orthorhombic BaSr2Ti3O9 [Cmmm, No. 65], (001) plane strained biaxially by -1% by MACE-MPA-0 (machine-learned potential) -> volume 12.4 Å3/atom
monoclinic CdSnAl4O8 [C2/m, No. 12] by PBEsol -> volume 11.1 Å3/atom
trigonal V6BiN2 [P312, No. 149] by PET-OMAD-S (machine-learned potential) -> ΔHf -0.25 eV/atom
orthorhombic LiCu2F5 [Cmcm, No. 63] by PBEsol -> density of states within about 0.4 eV of the Fermi energy 0.390 states/eV per atom, electron spin polarization in an energy window around EF -80.80 %, maximum spin magnetic moment on a single atom 0.716 Bohr magnetons
MgZn4O5 [R3m], +1.5% biaxial strain in the (0001) plane by MACE-MPA-0+D3(BJ) (machine-learned potential) -> volume 12.3 Å3/atom
monoclinic TiNiGe2Si2 [C2, No. 5] by r2SCAN -> density of states within about 0.2 eV of the Fermi energy 0.515 states/eV per atom
CoPt7Ni6 [C2/m], +0.5% uniaxial strain along [001] by LDA -> density of states within about 0.4 eV of the Fermi energy 1.512 states/eV per atom, electron spin polarization in an energy window around EF -25.66 %, maximum spin magnetic moment on a single atom 1.766 Bohr magnetons, strain energy 0.214 meV per atom, uniaxial stress (tension positive) 1.127 GPa
CsMnI3 [P63/mmc], +3% biaxial strain in the (0001) plane by HSE06 -> computed minimum direct band gap 3.975 eV, maximum spin magnetic moment on a single atom 4.521 Bohr magnetons; vs measured: unstrained CsMnI3 (P63/mmc): ordered moment = 3.7 μB (powder, for Mn, neutron diffraction)
rock-salt lead(II) selenide by HSE06 -> computed band gap 0.68 eV; vs measured: band gap = 0.27 eV (cubic, 300 K)
orthorhombic AgBiPCl [Pmn2_1, No. 31], under uniaxial strain of -0.75% in the [100] direction by PBE+D3(BJ) -> volume 23.1 Å3/atom
rhombohedral Zr2Co2AsSb [R3m, No. 160] by PET-OMat-S (machine-learned potential) -> C44 85.72 GPa
rhombohedral LiBiO3 (lithium bismuthate) [R-3c, No. 167], (0001) plane strained biaxially by +2% by PBE0@PBE -> computed band gap 2.05 eV; vs measured: unstrained LiBiO3 (Pccn): optical gap = 1.8 eV (diffuse reflectance)